DFT results

GLLB-SC predicts that monoclinic WSnO5 (Pm) (pressurized to 12 GPa) has a computed lowest direct bandgap of 2.258 eV.
r²SCAN predicts that Sc2InAlO6 (R3) (at 6 GPa) has a computed lowest direct bandgap of 4.826 eV.
GGA-PBE predicts that tetragonal Li2FCl (P4/mmm) has a computed lowest direct bandgap of 6.551 eV.
HSE06@PBE predicts that tetragonal Si5C4Ge (I-4) has a computed lowest direct bandgap of 1.805 eV.
AM05 predicts that cubic CaFCl (F-43m) (lattice fixed to that of PbFCl) has a computed lowest direct bandgap of 5.846 eV.
PBE+U predicts that orthorhombic SnTiSi2O8 (Immm) (lattice fixed to that of SnGeSi2O8) has a computed lowest direct bandgap of 2.057 eV.
GGA-PBE predicts that Sc4InN5 (I4/m) (-1.6% biaxial strain in the (100) plane) has a computed lowest direct bandgap of 1.543 eV.
LAK predicts that a free-standing 2D crystal of germanium monosulfide (GeS) (under an in-plane biaxial strain of +2%) (remark: doubtful: it relaxed to a cell whose proportions differ from the given one's by over 8%) has a computed lowest direct bandgap of 2.345 eV.
r²SCAN predicts that trigonal PbSbAsO6 (P312) (biaxially strained by -2.4% in the (0001) plane) has a computed lowest direct bandgap of 3.229 eV.
HSE06@PBE gives monoclinic Ga8Se7S (Cm) a computed lowest direct bandgap of 1.575 eV.
r2SCANh gives InGa4AlSb6 (P3m1) a computed lowest direct bandgap of 0.599 eV.
HSE06@PBE predicts that monoclinic AlGa6InN8 (Pm) (biaxially strained by -0.5% in the (010) plane) has a computed lowest direct bandgap of 2.805 eV.
optB88-vdW gives monoclinic Ge7Si5 (Cm) (+4.5% shear deformation between [001] and [010]) (remark: doubtful: the gap is so narrow that the bands may be crossed or inverted) a computed lowest direct bandgap of 0.063 eV.
r²SCAN gives Ba2ZrTiO6 (P4/mmm) (+3% uniaxial strain along [110], other dimensions held) a computed lowest direct bandgap of 2.274 eV.
LDA gives monoclinic Mo4Se5S3 (Cm) ([010] axis strained uniaxially by -0.5%) a computed lowest direct bandgap of 1.383 eV.
HSE06@PBE gives SnSi3 (R3) a computed lowest direct bandgap of 0.916 eV.
RPBE gives monoclinic SnGeSi4O12 (C2) (biaxially strained by -0.8% in the (001) plane) a computed lowest direct bandgap of 3.944 eV.
Experiment gives Ga2AlN3 (alloy, P63mc) a band gap of 4.09 eV (film, photoluminescence peak). r²SCAN gives Ga2AlN3 (P3m1) a computed lowest direct bandgap of 2.969 eV.
HSE06@PBE predicts that monoclinic Cd6S3Se2Te (Cm) ([100] axis strained uniaxially by -1%) has a computed lowest direct bandgap of 1.254 eV.
In the lab, CdS (sphalerite, F-43m) shows a band gap of 2.42 eV (298 K). HSE06@PBE gives CdS (P63mc) a computed lowest direct bandgap of 2.073 eV.
PBE0@PBE predicts that α-Ga4GeO8 (biaxially strained by +2% in the (010) plane) has a computed lowest direct bandgap of 4.593 eV.
GLLB-SC gives tetragonal HgZnS2 (P-4m2) ([100] axis strained uniaxially by -0.75%) a computed lowest direct bandgap of 1.445 eV.
LDA gives monoclinic Zr2PbBaO6 (Cm) (biaxially strained by -1.5% in the (100) plane) a computed lowest direct bandgap of 3.680 eV.
Experimentally, SnO2 (rutile, P42/mnm) has a band gap of 3.5 eV. HSEsol predicts that tetragonal tin dioxide (SnO2) (P42/nmc) has a computed lowest direct bandgap of 2.554 eV.